DFT results

When MoNi4 (space group R-3m) is calculated with PBEsol, the elastic constant C33 is 415.8 GPa, the elastic constant C44 is 88.53 GPa, the largest spin moment on one atom is 0.556 μB, the Poisson's ratio (Hill average) is 0.353, the longitudinal speed of sound in a polycrystal is 5.837 km/s and the transverse speed of sound in a polycrystal is 2.780 km/s.
We ran HSE06 on CdZnSeTe (space group I212121) (at 6 GPa) and found that its calculated band gap is 1.82 eV.
We ran HSE06+D3(BJ) on ZrGeS3Se (space group Cmc21) and found that its formation energy is -1.08 eV per atom.
We ran HSE06 on Al2CO (space group P-4m2) and found that its calculated band gap is 1.95 eV.
We ran r2SCAN on Ce2Ru2Zn (space group Immm) (remark: without LO-TO splitting) and found that its highest zone-center phonon frequency is 225 cm⁻¹.
We ran r2SCAN+D3(BJ) on InGaSb2Se2Te4 (space group Pm) and found that its formation energy is -0.28 eV per atom.
When Mg2Lu2Zr (space group I4/mmm) is calculated with r2SCAN+SOC, the calculated band gap is 0.00 eV.
When AgIrS2 (space group R-3m) is calculated with PBEsol, the volume is 19.2 Å³ per atom.
When HfPd5 (space group Cmmm) (on the lattice of VPd5) is calculated with HSE06, the calculated band gap is 0.00 eV.
When CaCrMnP2 (space group I-4m2) (biaxial ε_∥ = +3%, (100) plane) is calculated with PET-OMat-S (machine-learned potential), the lowest optical phonon at the zone centre (negative if imaginary) is 144.8 cm⁻¹.
When PtTe2 (space group P-3m1) is calculated with HSE12+SOC, the volume is 25.8 Å³ per atom. Experimentally, PtTe2 (P-3m1) has a volume of 24.43 Å³/atom (diffraction).
We ran r2SCAN on PbCd3S4 (space group Cm) and found that its calculated band gap is 1.71 eV.